Calculated properties

Fe-Co-Pt compound Fe2CoPt (P4/mmm)
functional: DFT-r2SCAN
remark: metallic, and in good metals electrons carry most of the heat
B/G ratio: 2.42
longitudinal acoustic velocity: 5.17 km/s
vt: 2.67 km/s
average speed of sound: 2.99 km/s
ΘD: 381 K
minimum phonon thermal conductivity: 1.1 W/m-K

scandium aluminum germanide Sc2AlGe2 (Immm)
functional: DFT-r2SCAN
remark: metallic, and in good metals electrons carry most of the heat
B/G ratio: 1.62
longitudinal acoustic velocity: 6.05 km/s
vt: 3.52 km/s
average speed of sound: 3.90 km/s
ΘD: 440 K
minimum phonon thermal conductivity: 1.0 W/m-K

LaMgN3 (P-1)
functional: DFT-r2SCAN
remark: metallic, and in good metals electrons carry most of the heat
B/G ratio: 1.47
longitudinal acoustic velocity: 5.72 km/s
vt: 3.41 km/s
average speed of sound: 3.78 km/s
ΘD: 470 K
minimum phonon thermal conductivity: 1.2 W/m-K

Zr-Fe-Ni-Al compound ZrFeNiAl (F-43m)
functional: DFT-r2SCAN
remark: metallic, and in good metals electrons carry most of the heat
B/G ratio: 1.92
longitudinal acoustic velocity: 5.98 km/s
vt: 3.32 km/s
average speed of sound: 3.70 km/s
ΘD: 454 K
minimum phonon thermal conductivity: 1.2 W/m-K

C12H26N2O10 (P-1)
functional: r2SCAN+rVV10
B/G ratio: 2.24
longitudinal acoustic velocity: 4.73 km/s
vt: 2.50 km/s
average speed of sound: 2.79 km/s
ΘD: 418 K
minimum phonon thermal conductivity: 1.4 W/m-K

hauerite (MnS2)
functional: DFT-r2SCAN
B/G ratio: 1.68
longitudinal acoustic velocity: 5.76 km/s
vt: 3.32 km/s
average speed of sound: 3.68 km/s
ΘD: 415 K
minimum phonon thermal conductivity: 0.99 W/m-K

vanadium tungsten boride VWB2 (Pmc2_1)
functional: DFT-r2SCAN
remark: metallic, and in good metals electrons carry most of the heat
B/G ratio: 1.46
longitudinal acoustic velocity: 7.54 km/s
vt: 4.51 km/s
average speed of sound: 4.99 km/s
ΘD: 697 K
minimum phonon thermal conductivity: 2.0 W/m-K

sodium barium niobium oxide NaBa3NbO6 (R-3c)
functional: DFT-r2SCAN
B/G ratio: 2.14
longitudinal acoustic velocity: 5.14 km/s
vt: 2.76 km/s
average speed of sound: 3.08 km/s
ΘD: 359 K
minimum phonon thermal conductivity: 0.91 W/m-K

TaSeO5 (P1)
functional: DFT-r2SCAN
B/G ratio: 1.84
longitudinal acoustic velocity: 3.54 km/s
vt: 1.99 km/s
average speed of sound: 2.21 km/s
ΘD: 264 K
minimum phonon thermal conductivity: 0.67 W/m-K

La6SbAs3P2 (C2/m)
functional: r2SCAN+rVV10
remark: metallic, and in good metals electrons carry most of the heat
B/G ratio: 1.63
longitudinal acoustic velocity: 4.70 km/s
vt: 2.73 km/s
average speed of sound: 3.03 km/s
ΘD: 291 K
minimum phonon thermal conductivity: 0.59 W/m-K

lanthanum rhodium gallium arsenide LaRh2GaAs (P4/nmm)
functional: DFT-r2SCAN
remark: metallic, and in good metals electrons carry most of the heat
B/G ratio: 3.35
longitudinal acoustic velocity: 4.69 km/s
vt: 2.17 km/s
average speed of sound: 2.44 km/s
ΘD: 275 K
minimum phonon thermal conductivity: 0.72 W/m-K

Eu2TiO5 (Pnma)
functional: DFT-r2SCAN
B/G ratio: 2.23
longitudinal acoustic velocity: 5.85 km/s
vt: 3.10 km/s
average speed of sound: 3.46 km/s
ΘD: 427 K
minimum phonon thermal conductivity: 1.1 W/m-K

NiP2O6 (C2/c)
functional: r2SCAN+U
B/G ratio: 1.62
longitudinal acoustic velocity: 6.36 km/s
vt: 3.70 km/s
average speed of sound: 4.11 km/s
ΘD: 541 K
minimum phonon thermal conductivity: 1.5 W/m-K

lanthanum bismuth antimonide La4BiSb2 (I-42d)
functional: r2SCAN+rVV10
remark: metallic, and in good metals electrons carry most of the heat
B/G ratio: 1.70
longitudinal acoustic velocity: 3.45 km/s
vt: 1.98 km/s
average speed of sound: 2.20 km/s
ΘD: 204 K
minimum phonon thermal conductivity: 0.40 W/m-K

Mg14SiSb (P-6m2)
functional: DFT-r2SCAN
remark: metallic, and in good metals electrons carry most of the heat
B/G ratio: 2.27
longitudinal acoustic velocity: 5.49 km/s
vt: 2.89 km/s
average speed of sound: 3.24 km/s
ΘD: 345 K
minimum phonon thermal conductivity: 0.80 W/m-K

Zr-Ga-Al compound Zr2GaAl3 (R-3m)
functional: DFT-r2SCAN
remark: metallic, and in good metals electrons carry most of the heat
B/G ratio: 1.21
longitudinal acoustic velocity: 6.97 km/s
vt: 4.37 km/s
average speed of sound: 4.81 km/s
ΘD: 554 K
minimum phonon thermal conductivity: 1.3 W/m-K

τ-Ti3Co20B6
functional: DFT-r2SCAN
remark: metallic, and in good metals electrons carry most of the heat
B/G ratio: 1.97
longitudinal acoustic velocity: 7.04 km/s
vt: 3.87 km/s
average speed of sound: 4.32 km/s
ΘD: 599 K
minimum phonon thermal conductivity: 1.8 W/m-K

Ca-Nb-Rh compound CaNbRh (P4/nmm)
functional: r2SCAN+rVV10
remark: metallic, and in good metals electrons carry most of the heat
B/G ratio: 2.34
longitudinal acoustic velocity: 4.33 km/s
vt: 2.26 km/s
average speed of sound: 2.53 km/s
ΘD: 272 K
minimum phonon thermal conductivity: 0.64 W/m-K

Ta-V-Ir compound Ta2V3Ir (P6_3/mmc)
functional: DFT-r2SCAN
remark: metallic, and in good metals electrons carry most of the heat
B/G ratio: 2.36
longitudinal acoustic velocity: 5.42 km/s
vt: 2.82 km/s
average speed of sound: 3.16 km/s
ΘD: 381 K
minimum phonon thermal conductivity: 1.0 W/m-K

La-Ni-Pd compound LaNi4Pd (Cmmm)
functional: DFT-r2SCAN
remark: metallic, and in good metals electrons carry most of the heat
B/G ratio: 2.39
longitudinal acoustic velocity: 5.01 km/s
vt: 2.60 km/s
average speed of sound: 2.91 km/s
ΘD: 352 K
minimum phonon thermal conductivity: 0.94 W/m-K

Sr6Te5Se (C2/m)
functional: r2SCAN+rVV10
B/G ratio: 1.56
longitudinal acoustic velocity: 3.83 km/s
vt: 2.25 km/s
average speed of sound: 2.50 km/s
ΘD: 225 K
minimum phonon thermal conductivity: 0.43 W/m-K

Ta-Pd-Cu compound TaPd4Cu3 (I4/mmm)
functional: DFT-r2SCAN
remark: metallic, and in good metals electrons carry most of the heat
B/G ratio: 2.78
longitudinal acoustic velocity: 4.79 km/s
vt: 2.36 km/s
average speed of sound: 2.65 km/s
ΘD: 328 K
minimum phonon thermal conductivity: 0.91 W/m-K

T2-W5SiB2
functional: DFT-r2SCAN
remark: metallic, and in good metals electrons carry most of the heat
B/G ratio: 1.97
longitudinal acoustic velocity: 5.83 km/s
vt: 3.21 km/s
average speed of sound: 3.57 km/s
ΘD: 457 K
minimum phonon thermal conductivity: 1.3 W/m-K
measured: Debye temperature = 470 K (calorimetric, low-temperature heat capacity)

Mn-Zn compound MnZn5 (Cmmm)
functional: DFT-r2SCAN
remark: metallic, and in good metals electrons carry most of the heat
B/G ratio: 2.08
longitudinal acoustic velocity: 4.48 km/s
vt: 2.42 km/s
average speed of sound: 2.70 km/s
ΘD: 334 K
minimum phonon thermal conductivity: 0.89 W/m-K